Simulation summary

With DFT-PBEsol, we obtain for Ge1 Sc2 Te4 (Cmme, orthorhombic) a volume of 28.0 Å³ per atom.
Measurements on Zr3N4 (I-43d) find a volume of 10.94 Å³/atom (diffraction). Calculations on c-Zr3N4 (I-43d) with DFT-r2SCAN yield a volume of 11.1 Å³ per atom.
With PET-OMat-S (machine-learned potential), we obtain for Sb1 Sc1 Se1 Te2 (Cm, monoclinic) a volume of 30.4 Å³ per atom.
Calculations on As2 Cu3 I2 Ta1 (Cmm2, orthorhombic) (at p = 3 GPa) with DFT-PBEsol yield a volume of 22.2 Å³ per atom.
With DFT-r2SCAN, we obtain for C1 N3 Ti4 (Pmmm, orthorhombic) (at p = 6 GPa) a volume of 9.4 Å³ per atom.
Experiment gives AgAlS2 (I-42d) a volume of 20.80 Å³/atom (diffraction). Calculations on chalcopyrite AgAlS2 with WC yield a volume of 20.8 Å³ per atom.
With DFT (LDA), we obtain for Co1 H3 Si1 (Cmcm, orthorhombic) (at p = 4 GPa) a volume of 6.9 Å³ per atom.
Calculations on Al2 In6 N7 P1 (Cm, monoclinic) with DFT-PBE yield a volume of 15.7 Å³ per atom.
With DFT-PBE, we obtain for C8 Si7 Ta1 (R3m, rhombohedral) a volume of 11.0 Å³ per atom.
Calculations on TiRuIrAl (P4mm) with DFT-PBE yield a volume of 14.2 Å³ per atom.
With DFT-PBEsol, we obtain for Nb1 O6 Pb2 Zr1 (R3m, rhombohedral) a volume of 14.0 Å³ per atom.
With DFT-PBEsol, we obtain for Mg1 O2 Zn1 (I-42d, tetragonal) (-0.5% isotropic strain within the (100) plane) a volume of 11.8 Å³ per atom.
Calculations on Hg1 Mg2 Te4 Zn1 (R3m, rhombohedral) with DFT (LDA) yield a volume of 31.8 Å³ per atom.
With DFT-PBE, we obtain for Fe1 Ge2 La1 Mn1 (I-4m2, tetragonal) (+4.5% [110] uniaxial strain) (remark: doubtful) a volume of 18.6 Å³ per atom.
With SevenNet-0 (machine-learned potential), we obtain for Au1 In4 Ni6 Pd1 (Pmm2, orthorhombic) (+0.8% isotropic strain within the (001) plane) a volume of 16.8 Å³ per atom.
Calculations on Al1 C1 Nb1 Ti1 (P-3m1, trigonal) with PET-OMat-S (machine-learned potential) yield a volume of 14.4 Å³ per atom.
Calculations on B1 Pt3 Sc1 (Pm-3m, cubic) with DFT-PBEsol yield a volume of 14.9 Å³ per atom.
Calculations on Si11 Sn1 (Cm, monoclinic) (at p = 4 GPa) with GFN1-xTB (tight binding) yield a volume of 23.5 Å³ per atom.
Experiment gives Na1 O3 Ta1 (Pnma) a volume of 12.54 Å³/atom (diffraction). With PET-OMat-S (machine-learned potential), we obtain for Na1 O3 Ta1 (R3c, rhombohedral) a volume of 12.2 Å³ per atom.
Experimentally, YTe (Fm-3m) has a volume of 28.30 Å³/atom (diffraction). With LAK, we obtain for rocksalt YTe a volume of 30.5 Å³ per atom.
With PET-OMAD-S (machine-learned potential), we obtain for H2 Ti1 Zr1 (Pmmm, orthorhombic) (-2% isotropic strain within the (010) plane) a volume of 11.1 Å³ per atom.
With DFT (LDA), we obtain for Pt3 S1 Se4 Te1 (Cm, monoclinic) a volume of 20.3 Å³ per atom.
With DFT-PBEsol, we obtain for Hg1 O2 Zn1 (P3m1, trigonal) a volume of 14.3 Å³ per atom.
With DFT-PBEsol, we obtain for CuIn2PS2 (I-4m2) (at 6 GPa) a volume of 20.8 Å³ per atom.